Simulation summary

* MoW2O9 (molybdenum tungsten oxide) (Cmmm), under uniaxial strain of +3% in the [001] direction, other dimensions fixed: DFT (PBEsol) ΔE vs. the undeformed cell 21.77 meV atom⁻¹, σ_uniaxial (tensile > 0) 14.75 GPa
* Zr4MgGeC2 (P-6m2): r2SCAN+rVV10 electronic density of states near the Fermi level (within about 0.2 eV) 0.508 states/eV per atom
* cubic SrF2 (Fm-3m), +0.5% biaxial strain in the (001) plane: DFT (PBE) ΔE vs. the undeformed cell 0.314 meV atom⁻¹, average of the two in-plane principal stresses (tension taken as positive) 0.633 GPa
* CHfN2Zr2 (P3m1), -3% biaxial (11-20) strain at constant perpendicular cell length: DFT (PBE) ⟨d_NN⟩ 2.229 angstrom, minimum distance from Hf to its nearest neighbors 2.223 angstrom, maximum distance from Hf to its first-shell neighbors 2.286 angstrom
* PbSeO4 (C2/c): revPBE E_f -0.62 eV per atom [expt.: PbSeO4 (P21/c): formation enthalpy = -622.3 kJ/mol (powder, 298 K, precipitation calorimetry)]
* Hg3MgS2Se2 (P3m1): DFT (PBE) atomic volume 27.9 Å³/atom
* zinc telluride (ZnTe), atomically thin sheet: r2SCAN+rVV10 electron affinity (EA) 4.05 eV
* Ge4Se4Sn3Te3 (R3m), +2.4% biaxial strain parallel to (0001): SevenNet-0 (machine-learned potential) atomic volume 28.5 Å³/atom
* NbW (Cmmm): r2SCAN meta-GGA bulk modulus 244 GPa
* Ga5AlN6 (P3m1), -2.4% biaxial strain in the (0001) plane: r2SCAN meta-GGA calculated smallest direct gap 2.852 eV
* As5In6P (P3m1), -1.2% biaxial strain parallel to (0001): PET-OMAD-S (machine-learned potential) ΔE vs. the undeformed cell 2.818 meV atom⁻¹, average of the two in-plane principal stresses (tension taken as positive) -1.389 GPa
* WMo3N4 (P-3m1), +4.5% biaxial strain in the (0001) plane: DFT (PBE) strain perpendicular to the (0001) plane -2.494 %
* ThTc2Si2 (thorium technetium silicide) (I4/mmm): DFT (PBEsol) (remark: without LO-TO splitting) highest Γ-point phonon frequency 384 cm^-1
* MgZrRuAl (F-43m), on the lattice of MgZrRuGa: DFT-LDA electronic density of states near the Fermi level (within about 0.2 eV) 0.735 states/eV per atom, average electron speed at the Fermi level 3.435 10⁵ m/s
* Pt-Ni-Au compound PtNiAu2 (P2/m): DFT (PBEsol) average nearest-neighbor distance at the 12-coordinate Ni site 2.756 angstrom
* titanium orthosilicate (TiSiO4) (P63mc): DFT (PBEsol) atomic volume 20.6 Å³/atom
* C12GeSn (R3m): AM05 E_f 0.86 eV per atom
* rutile-type calcium bromide, at a pressure of 3 GPa: DFT (PBE) m_h* (harmonic average over directions) 1.536 m₀
* WTiO4 (tungsten titanium oxide) (Cmmm): DFT (PBEsol) a-axis length 6.630 angstrom, cell parameter along the b axis 6.860 angstrom, cell length c 2.840 angstrom, ρ_calc 7.602 g/cm³, ⟨d_NN⟩ 1.971 angstrom, minimum distance from W to its nearest neighbors 1.958 angstrom
* Ba2CoNbO6 (P4/mmm): DFT (PBE) (remark: doubtful) spin polarization P close to the Fermi level -57.16 %
* HZO (HfZrO4) (P21/c): DFT (PBEsol) E_f -3.56 eV per atom
* GeO4Si (C2), +4.5% axial strain in the [001] direction: DFT (PBEsol) (remark: doubtful) m_h* (harmonic average over directions) 3.475 m₀
* KZn2Ga (F-43m): PET-MAD-S 1.6 (machine-learned potential) E_f 0.29 eV per atom
* lithium aluminum disulfide (LiAlS2) (P3m1), -3% biaxial strain parallel to (0001): DFT (PBEsol) lowest q = 0 optical phonon frequency ν_opt (minus sign if imaginary) 64.43 cm^-1